Calculated properties

| crystal | space group | case | functional | remark | result | experimental value |
|---|---|---|---|---|---|---|
| Ba2YInTe5 | Cmc21 | - | DFT (r2SCAN) | - | formation energy per atom -1.56 eV per atom | - |
| Nb2AlC MAX phase | P63/mmc | - | PET-OMAD, harmonic, on a structure that the potential relaxed and DFT didn't | without LO-TO splitting | highest-frequency Γ mode without LO–TO splitting 648 cm-1 | - |
| BaY2ZnO5 | Pnma | - | HSEsol | of the electrons alone, at long wavelengths | refractive index 2.01; birefringence Δn 0.0174 | - |
| Zn2In2S5 | R3m | on the r2SCAN+rVV10 structure | PBE0 | - | computed minimum vertical gap between the valence and conduction bands 1.48 eV | band gap = 2.62 eV (IIIa, 300 K, direct, E perpendicular to c, reflection) |
| HgF2 | Fm-3m | - | HSE06+D3 | - | V/N 14.1 Å3/atom | volume = 14.17 Å³/atom (diffraction) |
| Rh2FeSn | I4/mmm | - | optB86b-vdW | - | V/N 14.9 Å3/atom | - |
| skutterudite LaOs4Sb12 | - | - | HSEsol | - | total magnetic moment per atom 0.04 μB per atom | - |
| La3Si2 | P4/mbm | - | DFT (LDA) | - | formation energy per atom -0.64 eV per atom | - |
| monoclinic CaSi2O5 | - | - | DFT-PBE | - | V/N 10.4 Å3/atom | volume = 10.00 Å³/atom (diffraction) |
| Co2MnSn | Fm-3m | - | PBE0 | - | unit-cell edge length a 6.154 angstrom | a = 6 Å (L2_1 Heusler, bulk) |
| wurtz-stannite Cu2MgSiS4 | - | - | MS2 | - | computed energy gap 2.14 eV | band gap = 3.2 eV (orthorhombic) |
| SmAlO3 | Pnma | - | DFT (LDA) | - | static dielectric constant ε0 18.5 | static permittivity = 19 |